Computed values

compound	space group	system	functional	remark	result	observed
HfO2 (hafnium dioxide)	#137	-	r2SCAN meta-GGA	-	formation energy from the elements -3.75 eV per atom	HfO2 (monoclinic, P21/c): formation enthalpy = -1113 kJ/mol (298 K)
N5Ti3Zr2	#12	ε_biax = +0.75% in the (001) plane	DFT-LDA	-	atomic volume 10.2 Å3/atom	-
Al2GaNi2	#156	-	PET-OMat-S (machine-learned potential)	-	formation energy from the elements -0.56 eV per atom	-
WMoS4	-	sheet, -0.75% uniaxial strain in its plane, at right angles to a shortest lattice vector	r2SCAN meta-GGA	-	calculated E_g^dir 1.845 eV	-
SnGe	P63mc	-	DFT-LDA	-	G_VRH 33.57 GPa; VRH-averaged elastic modulus E 84.22 GPa; elastic tensor component C11 106.2 GPa; elastic tensor component C12 38.23 GPa; elastic tensor component C13 25.05 GPa; elastic tensor component C33 125.6 GPa	-
Co3GePdSi3	#146	-	DFT (PBE)	-	formation energy from the elements -0.39 eV per atom	-
PbHfO3 (lead hafnium oxide)	#99	-	PBE+rVV10L	-	E − E(Pm-3m) -19.13 meV/atom	-
BiSbSe3	Cc	-	DFT (PBE)	-	lowest zone-center optical phonon frequency (negative if imaginary) 33.14 cm⁻¹	-
InN3Sc2	#164	in the unit cell of YSc2N3	B3LYP	-	calculated E_g^dir 3.658 eV	-
Rb2SnF6	Fm-3m	-	DFT (PBEsol)	-	formation energy from the elements -2.74 eV per atom	-
BiGeMgP	#160	+0.8% uniaxial strain parallel to [1-100]	DFT (PBE)	-	unit-cell edge length a 3.634 Å; ρ 5.280 g/cm^3; average nearest-neighbor distance ⟨d_NN⟩ 2.611 Å; minimum distance from Mg to its nearest neighbors 2.530 Å; largest Mg–ligand distance in the first coordination shell 2.530 Å	-
LaAlO3 (lanthanum aluminum oxide)	#74	[100]–[010] shear strain: +2.25%	SevenNet-0 (machine-learned potential)	-	E_strain 1.315 meV/atom; shear stress 2.022 GPa	-
BaMnSb2	I4/mmm	-	DFT (PBE)	-	maximum atom-resolved spin moment 3.618 μ_B	ordered moment = 3.95 μB (for Mn, at 4 K, by neutron diffraction, on a single crystal)
HfTiO4 (hafnium titanate)	#119	ε_biax = +1% in the (001) plane	PET-OMat-S (machine-learned potential)	-	E_strain 2.260 meV/atom; average in-plane stress (σ_xx + σ_yy)/2 (tensile > 0) 2.812 GPa	-
scheelite zirconium orthogermanate	-	ε_biax = +2.4% in the (110) plane	DFT (PBEsol)	-	unit cell dimension c 10.79 Å; ρ 5.898 g/cm^3; average nearest-neighbor distance ⟨d_NN⟩ 1.843 Å; minimum distance from O to its nearest neighbors 1.784 Å; largest O–ligand distance in the first coordination shell 1.798 Å; strain component in the direction normal to (110) -2.012 %	unstrained ZrGeO4 (I41/a): a = 4.866, c = 10.55 Å (X-ray diffraction)
SrFe2ZrO6	P4/mmm	at 12 GPa	DFT (PBEsol)	-	unit-cell edge length a 3.638 Å; unit cell dimension c 7.334 Å; ρ 6.611 g/cm^3; average nearest-neighbor distance ⟨d_NN⟩ 1.964 Å; average Fe-site bond length (6 nearest neighbors) 1.841 Å	-
CN2TaV2	#156	-	DFT (PBE)	-	DOS within ~0.2 eV of E_F 0.534 states/eV per atom	-
CaGaGeH	P3m1	+2% biaxial strain in the (0001) plane, other dimensions held	DFT (PBE)	-	calculated E_g^dir 0.380 eV	-
P2O3 (phosphorus(III) oxide)	#164	-	PW91	-	atomic volume 17.4 Å3/atom	P2O3 (P21/m): volume = 16.60 Å³/atom (diffraction)
Cd4Mg2S3Se3	#156	-	MACE-MPA-0 (machine-learned potential)	without LO-TO splitting	highest Γ-point phonon frequency 299 cm⁻¹	-
orthorhombic tungsten hemicarbide	-	-	PET-OMat-S (machine-learned potential)	-	atomic volume 12.7 Å3/atom	-
AlGaO3	#148	(0001) plane strained biaxially by +1.5%, remaining dimensions unchanged	HSE06@PBE	-	calculated band gap 5.07 eV	AlGaO3 (alloy, R-3c): band gap = 6.45 eV (film, XPS energy-loss onset)
Na2O6TiW	#146	-	LDA+U	doubtful	directional harmonic mean hole mass ⟨1/m_h*⟩⁻¹ 2.555 m_e	-
MoO9Te2	#164	at 10 GPa	HSE06@PBE	-	calculated E_g^dir 2.745 eV	-
GeNi4Si3	#146	ε_biax = +1.2% in the (0001) plane	r2SCAN meta-GGA	-	strain component in the direction normal to (0001) -1.279 %	-
Cs2CuInCl6	P-3m1	-	DFT-LDA	-	calculated E_g^dir 1.010 eV	-
CGeSi4	#156	-	DFT (PBE)	-	calculated band gap 0.00 eV	-
WTaSe2Te2	P3m1	at 4 GPa	optB88-vdW	-	DOS within ~0.2 eV of E_F 0.512 states/eV per atom	-
MoS9W2	#65	at 1 GPa	DFT (PBEsol)	-	DOS within ~0.4 eV of E_F 0.593 states/eV per atom	-
N5Sc4Y	#71	ε_biax = -1.5% in the (001) plane	PET-OMat-S (machine-learned potential)	-	E_strain 7.393 meV/atom; average in-plane stress (σ_xx + σ_yy)/2 (tensile > 0) -6.637 GPa	-
PtSe3TeZn3	#123	-	MS2	doubtful	DOS within ~0.2 eV of E_F 0.238 states/eV per atom	-
SnPtS2Se2	-	sheet, -1.2% biaxial strain in its plane	rVV10	doubtful	conduction band minimum below the vacuum level 5.12 eV	-